Formula  Symmetry  Case  Theory  Remark  Result  experiment
trigonal WTiS3Se  P3m1  -  PET-OMAD-S (machine-learned potential)  doubtful: it includes the strain energy of another functional's geometry  formation energy -0.9 eV/atom  -
trigonal YGaN2  P3m1  -  WC  -  theoretical Eg^dir 0.968 eV  -
trigonal Rh2CuAl2  P3m1  -  MACE-MPA-0 (machine-learned potential)  -  lowest q = 0 optical phonon frequency ν_opt (minus sign if imaginary) 126.3 1/cm  -
hexagonal ordered Ta0.8Nb0.2N  P-6m2  -  PBEsol  -  density of states N(E) averaged over approximately EF ± 0.2 eV 0.047 states/eV per atom  -
tetragonal Ba2ZrSnO6  P4/mmm  +3% biaxial strain in the (100) plane, other dimensions held  PBEsol  -  average nearest-neighbor distance ⟨dNN⟩ 2.280 angstrom; smallest first-neighbour distance of oxygen 2.087 angstrom; distance from O to its farthest first-shell neighbor 2.150 angstrom  -
LiZn2InS4  I-42m  at 0.5 GPa  LDA  -  effective mass of electrons 0.22 mₑ  -
lithium niobate-type MgTiO3  -  -  PBE  doubtful: it includes the strain energy of another functional's geometry  formation energy -2.9 eV/atom  MgTiO3 (R-3): formation enthalpy = -1570 kJ/mol (298 K, Kubaschewski's thermochemical tables)
trigonal ordered MoS1.5Se0.5  P-3m1  +2% biaxial strain in the (0001) plane  PBE+D3(BJ)  -  directional harmonic mean hole mass ⟨1/mh*⟩⁻¹ 0.719 mₑ; elastic strain energy 10.87 meV atom⁻¹; mean in-plane stress (negative in compression) 4.935 GPa  -
trigonal GeBi3SbTe7  P3m1  +3% biaxial strain in the (0001) plane  rev-vdW-DF2  -  unit-cell parameter a 4.499 angstrom; unit-cell parameter c 23.08 angstrom; mass density 7.038 g/cm³; average nearest-neighbor distance ⟨dNN⟩ 3.101 angstrom; smallest first-neighbour distance of germanium 3.051 angstrom; distance from Ge to its farthest first-shell neighbor 3.065 angstrom  -
Fe2CoPtNi4  Pmmm  -  EAM (force field)  -  V/N 11 Å³/atom  -
trigonal Al2NP  P3m1  -  r²SCAN  -  bulk modulus B0 122 GPa  -
SbNiO3  P4mm  -  LDA  -  density of states N(E) averaged over approximately EF ± 0.4 eV 0.411 states/eV per atom  -
tetragonal TaWCr2N2  P4mm  -  PBE  doubtful  density of states N(E) averaged over approximately EF ± 0.2 eV 0.390 states/eV per atom  -
tetragonal CoFe2Ni  P4/mmm  -  BLYP  -  density of states N(E) averaged over approximately EF ± 0.2 eV 0.980 states/eV per atom; spin polarization P close to the Fermi level -68.47 %; largest on-site spin moment 2.637 μB  -
CdZnSe2  Pmc21  -  PBE+D3(BJ)  -  theoretical Eg^dir 0.721 eV  CdZnSe2 (alloy, F-43m): band gap = 2.1 eV (experimental value quoted from Adachi's 2009 compilation)
orthorhombic SnO  Cmc21  -  rev-vdW-DF2  -  directional harmonic mean hole mass ⟨1/mh*⟩⁻¹ 0.879 mₑ  -